## orthorhombic Sc4Sb3S (Cmmm, orthorhombic), on the lattice of Sc4As3S
DFT-r2SCAN results
density of states within about 0.2 eV of the Fermi level: 0.278 states/eV per atom

## monoclinic BaAs2 (P21/m, monoclinic), on the lattice of CaAs2
DFT-r2SCAN results
remark: doubtful: a control may not isolate what it is meant to, or may not be quite as described
density of states within about 0.2 eV of the Fermi level: 0.142 states/eV per atom

## rhombohedral Hf2Ti2Ru (R-3m, rhombohedral)
DFT (LDA) results
density of states within about 0.2 eV of the Fermi level: 0.740 states/eV per atom

## tetragonal LaSc2Ga3 (P4/mmm, tetragonal), +1.6% biaxial strain in the (001) plane
WC results
density of states within about 0.2 eV of the Fermi level: 0.543 states/eV per atom

## tetragonal Mo4Ru3Al (P4/mmm, tetragonal)
DFT-r2SCAN results
density of states within about 0.2 eV of the Fermi level: 0.846 states/eV per atom

## monoclinic Sr2N2Cl (C2/c, monoclinic), -2% biaxial strain in the (001) plane
r2SCAN-L results
density of states within about 0.2 eV of the Fermi level: 0.456 states/eV per atom

## rhombohedral Y2TeSe (R3m, rhombohedral), +1.5% uniaxial strain along [11-20]
HSE12s results
density of states within about 0.2 eV of the Fermi level: 0.110 states/eV per atom
energy relative to the unstrained cell: 1.641 meV/atom
uniaxial stress, positive in tension: 1.325 GPa

## orthorhombic gold difluoride (Cmce, orthorhombic), +2% uniaxial strain along [001]
HISS results
density of states within about 0.2 eV of the Fermi level: 0.312 states/eV per atom

## tetragonal Ag2CuSbTe4 (I-42m, tetragonal)
WC results
density of states within about 0.2 eV of the Fermi level: 0.447 states/eV per atom

## tetragonal CaAuHg3 (I4mm, tetragonal)
SOGGA11 results
density of states within about 0.2 eV of the Fermi level: 0.466 states/eV per atom

## rhombohedral SbGaN2 (R3m, rhombohedral)
DFT-r2SCAN results
remark: doubtful: it relaxed to a cell whose proportions differ from the given one's by over 8%
density of states within about 0.2 eV of the Fermi level: 0.571 states/eV per atom

## hexagonal RuNi2Cu (P-6m2, hexagonal), -0.5% biaxial strain in the (11-20) plane
DFT (LDA) results
density of states within about 0.2 eV of the Fermi level: 1.045 states/eV per atom
mean Fermi velocity: 3.257 10⁵ m/s

## orthorhombic IrGe (Pnma, orthorhombic)
DFT-PBEsol results
density of states within about 0.2 eV of the Fermi level: 0.576 states/eV per atom
shear modulus (Hill average): 65.30 GPa
Young's modulus (Hill average): 176.0 GPa
Poisson's ratio (Hill average): 0.348
longitudinal speed of sound in a polycrystal: 4.433 km/s
transverse speed of sound in a polycrystal: 2.143 km/s

## tetragonal TiPt2Cu (I4/mmm, tetragonal)
AM05 results
density of states within about 0.2 eV of the Fermi level: 0.433 states/eV per atom
mean Fermi velocity: 4.913 10⁵ m/s

## orthorhombic HgSn3Te3Se (Amm2, orthorhombic), on the lattice of PbSn3Te3Se
LAK results
density of states within about 0.2 eV of the Fermi level: 0.069 states/eV per atom

## tetragonal LaIrSb2 (P4/nmm, tetragonal)
DFT-HSE06 results
density of states within about 0.2 eV of the Fermi level: 0.363 states/eV per atom

## tetragonal LaZn4 (I4/mmm, tetragonal)
DFT-r2SCAN results
density of states within about 0.2 eV of the Fermi level: 0.311 states/eV per atom
Drude plasma energy (mean over directions): 4.921 eV
Drude plasma energy (in the basal plane): 4.519 eV
Drude plasma energy (along c): 5.641 eV
resistivity times mean free path, ρλ (mean over directions): 16.56 10⁻¹⁶ Ω m²
resistivity times mean free path, ρλ (in the basal plane): 19.68 10⁻¹⁶ Ω m²

## A15 iron, +2.4% biaxial strain in the (001) plane
mTASK results
density of states within about 0.2 eV of the Fermi level: 0.656 states/eV per atom
spin polarisation near the Fermi level: -62.50 %
largest spin moment on one atom: 2.982 μB
experiment: unstrained Fe (γ (fcc)): ordered moment 0.7 μB (for Fe, precipitates in fcc copper, 1.5-4.6 K, neutron diffraction)

## tetragonal Hf3Te2 (I4/mmm, tetragonal), -0.75% biaxial strain in the (001) plane
DFT (LDA) results
density of states within about 0.2 eV of the Fermi level: 0.515 states/eV per atom

## monoclinic NbWGe2Si2 (C2/m, monoclinic)
DFT-HSE06 results
density of states within about 0.2 eV of the Fermi level: 0.226 states/eV per atom

## L12 trinickel aluminide
AM05 results
density of states within about 0.2 eV of the Fermi level: 0.968 states/eV per atom
mean Fermi velocity: 2.303 10⁵ m/s
spin polarisation near the Fermi level: -33.00 %
largest spin moment on one atom: 0.225 μB
experiment: ordered moment 0.075 μB (cubic Cu3Au type (L1_2), for Ni, magnetisation)

## rhombohedral P2Sb2S3 (R-3m, rhombohedral)
r2SCAN+D3(BJ) results
density of states within about 0.2 eV of the Fermi level: 0.210 states/eV per atom

## tetragonal MgSn3 (I4/mmm, tetragonal)
DFT-PBEsol results
remark: doubtful
density of states within about 0.2 eV of the Fermi level: 0.526 states/eV per atom
mean Fermi velocity: 9.877 10⁵ m/s

## rhombohedral Au2SnSb (R-3m, rhombohedral), +1.5% biaxial strain in the (11-20) plane
HSE12s results
density of states within about 0.2 eV of the Fermi level: 0.388 states/eV per atom
mean Fermi velocity: 10.99 10⁵ m/s
energy relative to the unstrained cell: 1.986 meV/atom
mean in-plane stress, positive in tension: 1.005 GPa